DFT results

Within DFT (PBE), Zr6CoAl2 (space group P-62m, no. 189) is found to have a density of states N(E) averaged over approximately EF ± 0.4 eV of 1.036 states/eV per atom.

Within MACE-MPA-0 (machine-learned potential), a (11-20) slab of Ca4Sb2Se (space group P-6m2, no. 187) (film thickness 7.4 Å) is found to have an E_surf of 0.5 J/m^2.

A 2D slab of 2H-WS2 (thickness of 2 layers) was studied in BLYP, where its conduction band minimum below the vacuum level equals 3.7 eV. As measured, WS2 (R3m) has an electron affinity of 3.62 eV (film, 1 layer, inverse photoemission with UPS).

Within DFT-LDA, a 2D slab of BiSbSe3 (space group R3m, no. 160) (thickness of 3 layers) is found to have a VBM depth below vacuum of 5.6 eV.

The (100) surface of Co2Cu (space group I4/mmm) (6.4 Å film) was studied in DFT (PBE), where its average nearest-neighbor distance equals 2.403 Å, its film thickness (nucleus to nucleus) equals 5.088 Å and its closest atom–atom distance equals 2.344 Å.

A (0001) slab of alpha-quartz BeF2 (space group P3121, no. 152) (film thickness 7.0 Å) was studied in PW91, where its conduction band minimum below the vacuum level equals 2.5 eV.

Within DFT (r2SCAN), a tin atom occupying an antimony lattice site (SnSb) (site 4 of 4) in In5PSb4 (space group R3m, no. 160) (1-in-12 replacement) is found to have a density of states N(E) averaged over approximately EF ± 0.4 eV of 0.126 states/eV per atom.

Within DFT (PBEsol), chalcopyrite MgSiN2 is found to have a calculated minimum direct energy gap of 3.570 eV. Experiment gives MgSiN2 (Pna21) a smallest direct gap of 6.35 eV (film, optical transmittance).

RbKBa6 (space group P-6m2, no. 187) was studied in DFT (r2SCAN), where its density of states N(E) averaged over approximately EF ± 0.4 eV equals 1.532 states/eV per atom and its highest phonon frequency at q = 0 for the cell used in the calculation equals 85.37 cm⁻¹.

In substituting for Si in Hf2SnSiO8 (space group I-4m2) (1 in 4) was studied in DFT (PBE), where its total spin magnetic moment of the cell equals 0.997 μB and its max. atomic spin moment ms equals 0.117 μB.

A (0 0 1) slab of KFeCl3 (space group Pnma, no. 62) (film thickness 14.2 Å) was studied in MACE-MPA-0 (machine-learned potential), where its E_surf equals 0.2 J/m^2.

Within rigid-ion Morse (force field), ZrSnSiGeO8 (space group Pmmm, no. 47) is found to have a bulk modulus B0 of 263 GPa.

The (11-20) surface of CsSbF6 (space group R-3) (4.1 Å film) was studied in DFT (PBE), where its conduction band minimum below the vacuum level equals 4.0 eV.

Within DFT (r2SCAN), a (0 0 1) slab of η-AuSn4 (space group Ccce, no. 68) (film thickness 13.1 Å) is found to have a density of states N(E) averaged over approximately EF ± 0.2 eV of 0.477 states/eV per atom.

A 2D slab of WMoS2Te2 (space group Cm, no. 8) (1-layer-thick film) was studied in r²SCAN+rVV10, where its VBM depth below vacuum equals 5.2 eV.

La3In4Cl (space group I4/mcm, no. 140) was studied in DFT (PBEsol), where its calculated band gap Eg equals 0.0 eV.

Within DFT (PBEsol), a (11-20) slab of HfZrCN (space group R3m, no. 160) (film thickness 6.5 Å) is found to have an E_surf of 3.4 J/m^2.

Within DFT (r2SCAN), CdYO2Br (space group P21/m) (remark: doubtful: it includes the strain energy of another functional's geometry) is found to have a ΔEf of -2.4 eV atom⁻¹.

The (11-20) surface of Hf4C3N (space group R-3m) (4.9 Å film) was studied in DFT (PBEsol), where its density of states N(E) averaged over approximately EF ± 0.2 eV equals 0.480 states/eV per atom.

Within DFT (PBEsol), a (11-20) slab of Mo3CrN4 (space group P-6m2, no. 187) (film thickness 5.6 Å) (remark: doubtful) is found to have a work function Φ of 4.3 eV.

Within DFT (PBEsol), Al3GaAs2Sb2 (space group Pmm2, no. 25) is found to have a density of 4.359 g cm⁻³, an average nearest-neighbor distance of 2.527 Å, a unit-cell parameter a of 4.187 Å, a cell length b of 8.375 Å, a c-axis length of 5.910 Å and an average distance between Al and its 4 nearest neighbours of 2.565 Å.

A (1 0 0) slab of GeSi5 (space group Imm2, no. 44) (hydrogen-terminated film, 7.8 Å thick) was studied in PBE0@PBE, where its VBM depth below vacuum equals 5.4 eV.

A 2D slab of Zr3SnS8 (space group P-3m1, no. 164) (thickness of 3 layers) was studied in WC, where its calculated band gap Eg equals 0.0 eV.

Within DFT (PBE), Hf2Cd (space group I4/mmm, no. 139) is found to have a ΔEf of -0.1 eV atom⁻¹.

Within SCAN, the neutral nitrogen vacancy (VN) (site 4 of 6) in GaAl5N6 (space group Cm, no. 8) (vs. pure elements, 24 atoms/cell) (remark: doubtful: it includes the strain energy of another functional's geometry) is found to have a formation energy E_f of 5.1 eV.

Within hybrid DFT (HSE06), Be2BrCl3 (space group Cm) is found to have a calculated band gap Eg of 7.3 eV.

A (11-20) slab of 211 MAX phase V2AlC (film thickness 5.8 Å) was studied in PET-OMat-S (machine-learned potential), where its E_surf equals 2.8 J/m^2.

The (11-20) surface of TaSiC2 (space group R3m) (6.4 Å film) was studied in DFT (PBEsol), where its conduction band minimum below the vacuum level equals 4.2 eV.

The neutral magnesium vacancy (VMg) (next to 3 In and 9 Mg) in Mg5In (space group P-62m, no. 189) (magnesium-rich, 36 atoms/cell) was studied in LAK (remark: doubtful: it includes the strain energy of another functional's geometry), where its formation energy E_f equals 0.5 eV.

Within revPBE, a (0 0 1) slab of face-centered cubic Pt (film thickness 5.9 Å) (remark: doubtful: it includes the strain energy of another functional's geometry) is found to have an E_surf of 1.6 J/m^2. In experiments on Pt (Fm-3m), the mean surface energy is 2.28 J/m² (at the melting point).

A phosphorus atom occupying an oxygen lattice site (PO) (4-fold site) in A-type La2O3 (P doping level: 5.56%) was studied in DFT (r2SCAN), where its calculated maximum gap around the Fermi energy equals 2.571 eV and its calculated HOMO-LUMO energy gap ΔEHL equals 0.000 eV. In experiments on undoped La2O3 (P-3m1), the band gap is 6.0 eV (indirect, approximate).

Within HSE06@PBE, a 2D slab of SiP (space group C2/m, no. 12) (thickness of 3 layers) is found to have a VBM depth below vacuum of 5.5 eV.